DFT results

crystal; symmetry; case; functional; remark; result; lab value
Ru2GaAl; P4/mmm; (110) surface, 8.4 Å film; WC; doubtful: it includes the strain energy of another functional's geometry; E_surf 2.19 J m⁻²; -
BiSb3S3Te3; Cm; -; SevenNet-0+D3(BJ) (machine-learned potential); -; volume 27.9 Å³ per atom; -
Ru2ScSi2Ta; Pmn21; -; r2SCAN+rVV10; -; mean density of states in a window of roughly ±0.4 eV centred on EF 0.429 states/eV per atom; -
galena (PbS); -; (001) facet, 5.9 Å film; HSEsol; -; electron affinity 2.65 eV; PbS (Fm-3m): electron affinity 4.6 eV (300 K)
SbAsP2; P1; sheet, 1 layer; DFT-LDA; doubtful: it includes the strain energy of another functional's geometry; heat of formation 0.21 eV per atom; -
MoNb2Si6; C222; (001) facet, 6.5 Å film; r²SCAN; -; E_vac − EF 3.91 eV; -
MoS5TeW2; Cm; 2D slab, 1 layer; GGA-PBE; doubtful: it includes the strain energy of another functional's geometry; heat of formation -0.74 eV per atom; -
rock-salt CaO; Fm-3m; -; r²SCAN; -; calculated Eg (direct) 4.559 eV; smallest direct gap 6.88 eV (NaCl type, single crystal, 2 K, direct gap at X point)
Al2CdO2S2; Imma; -; DFT-LDA; doubtful: it includes the strain energy of another functional's geometry; heat of formation -1.73 eV per atom; -
Al2As5Ga2In; R3m; (11-20) facet, 8.1 Å film; DFT-LDA; -; IP 5.17 eV; -
SSeZr; P3m1; 2D slab, 1 layer; PBE+D3(BJ); -; calculated bandgap energy 0.62 eV; bulk SSeZr (alloy, P-3m1): band gap 1.32 eV (optical absorption)
Br4Pa; I41/amd; (101) facet, 5.9 Å film; GGA-PBEsol; -; E_surf 0.02 J m⁻²; -
SiO2; I-4; (110) surface, 6.3 Å film; GGA-PBE; -; E_surf 1.59 J m⁻²; SiO2 (phase not stated): mean surface energy 0.307 J/m² (silica)
gamma-CuTi-type AgTi; -; -; PET-OMat-S (machine-learned potential); -; volume 17.5 Å³ per atom; AgTi (P4/mmm): volume 17.17 Å³/atom (diffraction)
O5Ta2; Cmmm; -; DFT-LDA; -; volume 13.6 Å³ per atom; O5Ta2 (Pmmm): volume 12.73 Å³/atom (diffraction)
K2Hg7; P-3m1; -; GGA-PBEsol; -; volume 27.5 Å³ per atom; -
O2Ti(B); C2/m; (001) facet, 6.3 Å film; GGA-PBEsol; -; "average nearest-neighbor distance 1.853 Å; geometric slab thickness excluding atomic radii 4.604 Å; minimum atomic pair distance r_min 1.790 Å"; -
9R-SZn; -; (11-20) facet, 3.8 Å film; r²SCAN; -; calculated Eg (direct) 3.497 eV; bulk SZn (β, zincblende, F-43m): band gap 3.84 eV
wurtzite InN; P63mc; (11-20) facet, 7.2 Å film; PBEsol+D3; doubtful: it includes the strain energy of another functional's geometry; E_surf 1.57 J m⁻²; -
Ni2Si2Y; I4/mmm; (100) facet, 7.8 Å film; r²SCAN; -; E_vac − EF 4.24 eV; -
orthorhombic GeNi; -; (010) facet, 6.9 Å film; vdW-DF-cx; -; mean density of states in a window of roughly ±0.2 eV centred on EF 0.496 states/eV per atom; -
δ-NW; -; (11-20) facet, 4.3 Å film; GGA-PBEsol; -; E_vac − EF 4.48 eV; NW (phase not stated): work function 5 eV (capacitor top electrode material)
Bi2Sb2Se3Te3; Pm; 2D slab, 2 layers; PBE+D3(BJ); -; calculated Eg (direct) 0.512 eV; -
sphalerite SeZn; -; (110) facet, 8.0 Å film; GGA-PBE; -; E_surf 0.37 J m⁻²; surface energy 0.6 J/m² ((110) face, fracture energy, fracture experiments)
Ca6Ag6As5P; P-6; -; GGA-PBE; -; calculated bandgap energy 0.00 eV; -
GaInNSb; P3m1; -; GGA-PBEsol; -; volume 21.4 Å³ per atom; -
C2SbV; R3m; 2D slab, 3 layers; PBE+D3(BJ); doubtful; IP 5.61 eV; -
Cu2Li2SeTe; P4mm; As_Te defect, 1 in 4; GGA-PBEsol; -; "calculated widest gap in the density of states around EF 0.690 eV; calculated electronic gap between occupied and empty levels 0.000 eV"; -
LiCl; R-3m; Pb substituting for Li, under +1% of biaxial strain in the (111) plane, 1 in 16; MACE-MPA-0 (machine-learned potential); -; ΔE_sub 3.19 eV; -
PdNiZn2; Pmmm; (110) surface, 8.6 Å film; GGA-PBE; -; E_surf 1.25 J m⁻²; -
Ca4Sb2Se; P-6m2; -; SevenNet-0 (machine-learned potential); doubtful: it relaxed to a cell whose proportions differ from the given one's by over 8%; heat of formation -1.20 eV per atom; -
NaCl-type AsIn; -; (001) facet, 8.6 Å film; GGA-PBE; -; calculated bandgap energy 0.00 eV; bulk AsIn (F-43m): band gap 0.35 eV (bulk)